Formula; Symmetry; Case; observed; Method; Remark; Result
Na2HCl; -; (11-20) film, about 7 Å thick ({110} on the underlying cubic axes); -; HSEsol; -; calculated band gap Eg 4.2 eV
SbInSe2Te; Cm; -; -; PBE+D3(BJ); -; In–neighbour distance averaged over the 6 closest atoms 2.893 Å
Ga3Al3Sb5P; Cm; -; -; DFT-PBEsol; -; E_form -0.1 eV per atom
wurtzite BP; P63mc; (10-10) surface, 13.8 Å film; bulk BP (F-43m): band gap = 2.0 eV (298 K); DFT-PBE; -; calculated band gap Eg 0.5 eV
MgCdZnO3; P3m1; -; -; MACE-MPA-0 (machine-learned potential); -; bulk modulus B0 146 GPa
Zn2STe; R3m; neutral Te vacancy, 28-atom cell; -; DFT-PBEsol; -; "average nearest-neighbor outward relaxation at the defect site -0.392 Å; displacement d_max of the most displaced host atom 0.758 Å"
AgCuIn4; I422; neutral antisite copper on the indium sublattice (CuIn), 24-atom cell; -; DFT-r2SCAN; -; DOS within ~0.4 eV of EF 0.384 states/eV per atom
InGa3O6; R3; silicon replacing gallium (SiGa) (site 3 of 3), 1 in 12; -; DFT-PBEsol; -; "unit cell dimension a 5.145 Å; lattice constant c 13.65 Å; average nearest-neighbor distance at the 6-coordinate dopant site 1.851 Å; relative change in volume per atom 0.007 %"
Mo4S3Se4Te; Pm; neutral Te-on-Se antisite (site 1 of 4), 24-atom cell; -; r²SCAN+D3(BJ); -; "average nearest-neighbor outward relaxation at the defect site 0.036 Å; displacement d_max of the most displaced host atom 0.053 Å"
Sn2GeSe6; -; 2D form; -; PBE+D3(BJ); -; CBM depth below vacuum 5.4 eV
WN; P6_3/mmc; (10-10) face, 7.3 Å film; -; DFT-PBEsol; -; surface energy 2.3 J m⁻²
TiSi2; -; (001)-cut slab, about 7 Å thick, with Al for the outermost Si; -; DFT-PBE; -; DOS within ~0.2 eV of EF 0.821 states/eV per atom
beta-Ga2O3; -; -; volume = 10.44 Å³/atom (273 K, diffraction); DFT-PBEsol; -; atomic volume 11 Å3/atom
WMoSSe3; Pmn2_1; 2D form, 4 layers; -; PBE+D3(BJ); doubtful; VBM depth below vacuum 4.2 eV
AlInGa2Zn2O8; C2/m; -; -; MACE-MPA-0+D3(BJ) (machine-learned potential); -; atomic volume 11 Å3/atom
IrSbS; Pmn2_1; (100) face, 3.8 Å film; -; DFT (LDA); -; CBM depth below vacuum 4.7 eV